{"formula": "zirconium monoarsenide", "sg": "P6_3/mmc, No. 194", "case": "started as NiAs type", "xc": "DFT (r2SCAN)", "volume per atom [Å^3/atom]": 21.0}
{"formula": "ordered Hg0.25Zn0.75S0.5Se0.5", "sg": "Pm, No. 6", "case": "+1% uniaxial strain along [100]", "xc": "DFT (r2SCAN)", "volume per atom [Å^3/atom]": 22.7}
{"formula": "RbKAuP", "sg": "P21/m", "xc": "DFT-PBEsol", "volume per atom [Å^3/atom]": 28.7}
{"formula": "H1 Lu1 Se1 Te1", "sg": "Pm, No. 6", "xc": "rVV10", "volume per atom [Å^3/atom]": 26.2}
{"formula": "Bi3 Ga1 Hf2", "sg": "P-4m2, No. 115", "xc": "DFT (r2SCAN)", "volume per atom [Å^3/atom]": 24.1}
{"formula": "Pb1 S1 Se1 Sn1", "sg": "Cm, No. 8", "xc": "DFT-PBEsol", "volume per atom [Å^3/atom]": 25.6}
{"formula": "α-ZrSi", "sg": "Pnma", "xc": "PET-MAD-S 1.6 (machine-learned potential)", "volume per atom [Å^3/atom]": 17.7, "experiment": "volume = 17.41 Å³/atom (diffraction)"}
{"formula": "Ge2 Sr1 Zn2", "sg": "P-3m1, No. 164", "xc": "PET-OMat-S (machine-learned potential)", "volume per atom [Å^3/atom]": 23.4}
{"formula": "Al2 C2 Ca1", "sg": "P-3m1, No. 164", "xc": "DFT (LDA)", "volume per atom [Å^3/atom]": 12.4}
{"formula": "S2 Sb2 Sn1 Te2", "sg": "R3m, No. 160", "case": "+0.8% uniaxial strain along [1-100]", "xc": "r2SCAN+rVV10", "volume per atom [Å^3/atom]": 28.3}
{"formula": "Hg2 Pb1 S4 Zn1", "sg": "Pmm2, No. 25", "xc": "PBE0", "volume per atom [Å^3/atom]": 26.2}
{"formula": "ordered Hg0.25Zn0.75Se0.75Te0.25", "sg": "P3m1, No. 156", "xc": "DFT (r2SCAN)", "volume per atom [Å^3/atom]": 25.8}